Simulation summary

When a sheet of In<sub>4</sub>Te<sub>2</sub>SeS is calculated with PBE, the formation energy is -0.42 eV/atom. When hexagonal SnGe (P6<sub>3</sub>mc) is calculated with PET-OMAD-S (machine-learned potential), the volume is 28.5 Å³/atom. We ran PET-OMAD-S (machine-learned potential) on trigonal Zn<sub>3</sub>Mg<sub>3</sub>SSe<sub>5</sub> (P3m1) (remark: without LO-TO splitting) and found that its highest zone-center phonon is 334 cm-1. When hexagonal CoRe<sub>6</sub>Mo (P-6m2) (under biaxial strain of +2% in the (11-20) plane) is calculated with WC (remark: doubtful: the average over energy may be far from the value at the Fermi level itself, and can even change the other way), the density of states within about 0.2 eV of the Fermi level is 0.891 states/eV per atom. When monoclinic indium(II) selenide (under 1.5 GPa pressure) is calculated with vdW-DF-cx, the volume is 25.0 Å³/atom. We ran MACE-MPA-0 (machine-learned potential) on monoclinic Co<sub>3</sub>Fe<sub>5</sub>B<sub>4</sub> (Cm) (under biaxial strain of -2.4% in the (010) plane) and found that its volume is 8.6 Å³/atom. When InGaP2 (Pmn21) (+1% uniaxial strain along [100]) is calculated with GLLB-SC, the computed band gap is 2.02 eV. Experiment gives unstrained Ga0.5In0.5P (alloy, F-43m) a band gap of 1.9 eV (298 K, direct, random alloy (disordered Ga/In)). We ran rev-vdW-DF2 on hcp palladium and found that its volume is 15.0 Å³/atom. When Pd (Fm-3m) is measured, the volume is 14.75 Å³/atom (diffraction). We ran PBE on orthorhombic AgLaMg<sub>6</sub> (Amm2) (under 1.5 GPa pressure) and found that its volume is 23.8 Å³/atom. When Li2TiWF12 (R-3m) (-3% biaxial strain in the (0001) plane) is calculated with LDA, the hole mass (harmonic mean over directions) is 5.046 m_e. When Co2Pt2GeSi3 (Pm) is calculated with PBEsol, the density is 10.30 g/cm³, the mean distance to the nearest neighbour is 2.300 Å, the lattice constant a is 5.297 Å, the lattice constant b is 3.392 Å, the lattice constant c is 5.969 Å and the β of the conventional cell is 90.56 °. We ran MACE-MPA-0 (machine-learned potential) on rhombohedral AgNiCu<sub>2</sub> (R3m) and found that its shear modulus (Hill average) is 44.81 GPa, its Young's modulus (Hill average) is 120.1 GPa, its elastic constant C11 is 210.2 GPa, its elastic constant C12 is 100.4 GPa, its elastic constant C13 is 75.20 GPa and its elastic constant C33 is 205.1 GPa. When rhombohedral In<sub>4</sub>P<sub>3</sub>As (R-3m) (under biaxial strain of -0.8% in the (10-10) plane) is calculated with GFN1-xTB (tight binding), the volume is 19.7 Å³/atom. When monoclinic GaScY<sub>2</sub>N<sub>4</sub> (P2/m) is calculated with r2SCAN, the lowest optical phonon at the zone centre (negative if imaginary) is -101.7 cm⁻¹. We ran MACE-MPA-0 (machine-learned potential) on cubic SnCoCu<sub>2</sub> (Fm-3m) (under 4 GPa pressure) and found that its volume is 13.5 Å³/atom. We ran LDA on FeNiB (Fmmm) and found that its density of states within about 0.2 eV of the Fermi level is 0.776 states/eV per atom, its spin polarisation near the Fermi level is -24.30 % and its largest spin moment on one atom is 1.982 μB. We ran PW91 on B2 rhodium aluminide and found that its density of states within about 0.2 eV of the Fermi level is 0.272 states/eV per atom and its mean Fermi velocity is 5.688 10⁵ m/s. When TaSbO5 (I4mm) (at 20 GPa) is calculated with optB86b-vdW, the computed band gap is 1.32 eV. We ran LDA on cubic barium aluminum niobate (Fm-3m) (remark: doubtful) and found that its electron effective mass is 1.02 m_e. We ran PBE on monoclinic VTa<sub>3</sub>O<sub>10</sub> (Pm) and found that its volume is 13.7 Å³/atom. When nickel (uniaxial strain ∥ [110]: -1.5%) is calculated with PET-OMat-S (machine-learned potential), the volume is 10.7 Å³/atom. Experiment gives unstrained Ni (Fm-3m) a volume of 10.94 Å³/atom (diffraction). When trigonal AlGaYN<sub>3</sub> (P3m1) is calculated with PET-OMat-S (machine-learned potential) (remark: doubtful: the cell is unstable against strain in DFT), the elastic constant C11 is 330.6 GPa, the elastic constant C12 is 134.3 GPa, the elastic constant C13 is 76.53 GPa, the elastic constant C33 is 402.2 GPa and the elastic constant C44 is -25.79 GPa. We ran PBEsol+D3(BJ) on orthorhombic AlIn<sub>4</sub>Sb<sub>5</sub> (Imm2) (under 0.5 GPa pressure) and found that its computed band gap is 0.24 eV. When orthorhombic Nb<sub>3</sub>TaAs<sub>2</sub>Sb<sub>2</sub> (Pmm2) is calculated with LDA, the formation energy is -0.38 eV/atom.